First-principles data

## LaI [P63/mmc, No. 194]
WC results
density of states within about 0.2 eV of the Fermi level: 0.558 states/eV per atom
mean Fermi velocity: 3.892 10⁵ m/s

## MgZnO2 [R-3m, No. 166], ε_biax = +0.75% in the (11-20) plane
DFT (PBEsol) results
lattice constant c: 14.73 Å
density: 5.242 g/cm³
mean distance to the nearest neighbour: 2.114 Å
shortest distance from Zn to its first shell of neighbours: 2.143 Å
longest distance from Zn to its first shell of neighbours: 2.159 Å
strain normal to the (11-20) plane: -0.490 %

## GeSi3 [P3m1, No. 156]
DFT (PBEsol) results
elastic Debye temperature: 519.2 K

## hcp Hf [P63/mmc]
DFT (PBE) results
density of states within about 0.2 eV of the Fermi level: 0.788 states/eV per atom
mean Fermi velocity: 4.007 10⁵ m/s

## K3LiF4 [Pm-3m, No. 221]
optB88-vdW results
volume: 17.2 Å³/atom

## Mg3TiB8 [P6/mmm, No. 191]
PET-OMAD-S (machine-learned potential) results
elastic constant C44: 110.0 GPa
highest zone-centre vibration of the computed cell: 808.7 cm⁻¹
energy of mixing from MgB2 and TiB2 in the P6/mmm structure: 48.96 meV/atom
Poisson's ratio (Hill average): 0.165
longitudinal speed of sound in a polycrystal: 10.94 km/s
transverse speed of sound in a polycrystal: 6.931 km/s

## GaAl2NP2 [P3m1, No. 156], ε_biax = -0.75% in the (0001) plane
PET-MAD-S 1.6 (machine-learned potential) results
energy relative to the unstrained cell: 1.204 meV/atom
mean in-plane stress, positive in tension: -1.550 GPa

## Al2PAs [P3m1, No. 156]
hybrid DFT (HSE06) results
computed smallest direct gap: 2.725 eV

## SiGeO4 [I41md, No. 109]
DFT (r2SCAN) results
hole mass (harmonic mean over directions): 1.263 m_e
energy of mixing from GeO2 and SiO2 in the P42/mnm structure: 26.42 meV/atom

## B3 AlAs, ε_biax = +1% in the (111) plane
B3LYP results
computed band gap: 2.84 eV
measured: unstrained AlAs (zincblende, F-43m): band gap = 2.15 eV (300 K, indirect)

## Ga2AlBN4 [P-42m]
DFT (PBEsol) results
remark: without LO-TO splitting
top optical phonon: 752 cm-1

## wurtzite InN [P63mc], +1% uniaxial strain along [0001]
GFN1-xTB (tight binding) results
volume: 17.5 Å³/atom
measured: unstrained InN (P63mc): volume = 15.39 Å³/atom (diffraction)

## antifluorite Na2Te
AM05 results
hole mass (harmonic mean over directions): 0.656 m_e

## wurtzite ZnS [P63mc, No. 186], input structure: wurtzite (B4)
DFT (PBEsol) results
computed band gap: 2.16 eV
measured: band gap = 3.91 eV (2H, 2 K, gap at Gamma)

## NaCl-type CaSe, +2.25% strain along the [001] axis, no transverse cell relaxation
DFT (PBE) results
remark: doubtful
mean electron mass: 0.41 m_e

## B2AlP2Sb [P3m1, No. 156]
DFT (LDA) results
elastic constant C33: 269.3 GPa
elastic constant C44: 67.21 GPa
Poisson's ratio (Hill average): 0.218
Vickers hardness (empirical estimate): 11.76 GPa
longitudinal speed of sound in a polycrystal: 7.388 km/s
transverse speed of sound in a polycrystal: 4.438 km/s